orthorhombic ordered In0.5Ga0.5N (Cmmm); PBEsol; mass per unit volume: 7.692 g/cm^3; nearest-neighbor distance averaged over all atoms: 2.339 Å; unit cell dimension a: 5.638 Å; unit-cell parameter b: 11.41 Å; cell length c: 2.854 Å; mean first-shell distance at the N site: 2.588 Å
rhombohedral CH6F6N3P (R-3m); r²SCAN+D3(BJ); volume: 9 Å3/atom [measured: volume = 9.95 Å³/atom (diffraction)]
monoclinic Ba1 Zn2 (C2/c); PBEsol; unit cell dimension a: 9.298 Å; unit-cell parameter b: 7.475 Å; cell length c: 4.915 Å; mass per unit volume: 6.074 g/cm^3; nearest-neighbor distance averaged over all atoms: 2.876 Å; conventional-cell β: 120.9 °
tetragonal Ca1 Co2 Ga2 (I4/mmm); PBEsol; formation energy from the elements: -0.3 eV atom⁻¹
rhombohedral Hg1 Mg2 Se5 Zn2 (R3m); SevenNet-l3i5 (machine-learned potential); volume: 26 Å3/atom
tetragonal Na4 O5 U1 (I4/m), +2.25% strain along the [001] axis, no transverse cell relaxation; r2SCAN; nearest-neighbor distance averaged over all atoms: 2.184 Å; shortest O nearest-neighbour distance: 2.018 Å; d_max from O to its first coordination shell: 2.375 Å
rhombohedral Hg1 Mg3 S5 Zn1 (R3m), under biaxial strain of +1.5% in the (11-20) plane, other dimensions fixed; PBEsol; strain energy: 4.078 meV atom⁻¹; mean biaxial stress (tension positive): 1.987 GPa
orthorhombic Ni1 Si4 Ti1 (F222), in the unit cell of TiNiGe4; r²SCAN+rVV10; calculated E_gap: 0.0 eV
titanite-type CaGe2O5 (C2/c); HSE06; calculated minimum direct band gap: 4.608 eV; median optical transition energy: 12.07 eV
hexagonal ordered GaSe0.75S0.25 (P6_3mc), under 4.5 GPa; HSE06+D3; calculated minimum direct band gap: 2.080 eV
NaBaPbNbO6 (F-43m); PBEsol; average electron effective mass: 0.29 m_e
TaZn2 (Fd-3m); vdW-DF-cx; density of states N(E) averaged over approximately E_F ± 0.2 eV: 0.393 states/eV per atom